DFT results

SrCaF4 (space group Pmc21, orthorhombic) | r²SCAN | volume: 13.5 Å³ per atom
V3NF3 (space group P-4m2, tetragonal) | r²SCAN+U | volume: 11.5 Å³ per atom
La4CuHg3 (space group P4/mmm) | r²SCAN | volume: 28.2 Å³ per atom
C4N4S (space group Cm, monoclinic) | r²SCAN+D4 | volume: 19.7 Å³ per atom
NaGdZnS3 (space group Cmcm, orthorhombic) | GGA-PBE | volume: 23.4 Å³ per atom
LuNiGe2 (space group Immm, orthorhombic) | r²SCAN | volume: 16.8 Å³ per atom [measured: volume 16.95 Å³/atom (293 K, diffraction)]
Y2Ni17 (space group P63/mmc) | r²SCAN | volume: 12.2 Å³ per atom
Li2SnO3 (space group C2/m, monoclinic) | r²SCAN+U | volume: 9.9 Å³ per atom
Ruddlesden-Popper BaLa2Fe2O7 | r²SCAN+rVV10 | volume: 13.2 Å³ per atom
Sr2AlPaO6 (space group I4/m) | GGA-PBE | volume: 13.6 Å³ per atom
Fe2VO4F2 (space group P21) | r²SCAN+U | volume: 10.7 Å³ per atom
Co3NiH (space group Pm-3m, cubic) | GGA-PBEsol | volume: 8.7 Å³ per atom